{"compound": "hexagonal BaAgAs", "space_group": "P6_3/mmc", "method": "r²SCAN", "cell volume per atom [Å^3/atom]": 27.8, "expt.": "volume = 27.32 Å³/atom (diffraction)"}
{"compound": "petříčekite (copper diselenide)", "method": "PET-OMat-S (machine-learned potential)", "cell volume per atom [Å^3/atom]": 19.9, "expt.": "volume = 19.43 Å³/atom (diffraction)"}